DFT results

DFT-PBEsol run on Nb4C3 (R-3m), (11-20) surface, 7.8 Å film finished: E_vac − E_F = 3.71 eV
DFT-PBEsol run on Al2GaTi3, slab model of the (001) surface, ~14 Å slab cut parallel to {101} of the tetragonal parent structure, with Sn occupying the outermost Al sites finished: E_vac − E_F = 4.11 eV
DFT-r2SCAN run on SnPdAg2 (P3m1), (11-20) facet, 6.1 Å thin film finished: E_vac − E_F = 4.27 eV
DFT (LDA) run on tetragonal CrB, (110) facet, 6.1 Å thin film finished: E_vac − E_F = 5.27 eV [observed: CrB (Cmcm): work function = 3 eV (thermionic emission)]
DFT (LDA) run on Al2Ti4CN (P-3m1), (10-10) facet, 13.0 Å thin film finished: E_vac − E_F = 3.69 eV
MS2 run on 4H-Cu (P63/mmc), (0001) facet, 18.7 Å thin film (remark: doubtful: the k-mesh, or the interpolation on it, may be too coarse) finished: E_vac − E_F = 4.94 eV [observed: Cu (Fm-3m): work function = 4.4 eV (clean surface)]
DFT-PBE run on TiSi (Cmmm), (010) facet, 4.1 Å thin film finished: E_vac − E_F = 3.63 eV
rSCAN run on rock-salt InP (Fm-3m), (110) facet, 5.8 Å thin film finished: E_vac − E_F = 4.80 eV [observed: InP (F-43m): work function = 4.65 eV ((110) face)]
DFT-r2SCAN run on Al5Ni4Co (P4/mmm), (110) facet, 8.0 Å thin film finished: E_vac − E_F = 4.81 eV
DFT-HSE06 run on Y3Ru (Pnma), (010) surface, 9.1 Å film finished: E_vac − E_F = 2.65 eV
DFT-r2SCAN run on W2Ti (C2/m), (100) facet, 15.7 Å thin film finished: E_vac − E_F = 3.70 eV
DFT-PBEsol run on AlAs, (11-20) film, about 9 Å thick, with N for the outermost As finished: E_vac − E_F = 5.82 eV